Calculated properties

When YHg₂Ga₂ (I4/mmm, #139) is calculated with PET-OMat-S (machine-learned potential), the volume is 22.5 Å³ per atom.
Experimentally, TaIr (Pmma) has a volume of 15.47 Å³/atom (diffraction). When TaIr (Pm3̄m, #221) is calculated with OFR2, the volume is 16.1 Å³ per atom.
We ran TM on Ge2HgS2Te (P-3m1) (at 4.5 GPa) and found that its volume is 20.4 Å³ per atom.
In the lab, SiO2 (P3221) shows a volume of 12.54 Å³/atom (diffraction). When SiO2 (P6322) is calculated with PET-OMat-S (machine-learned potential), the volume is 16.2 Å³ per atom.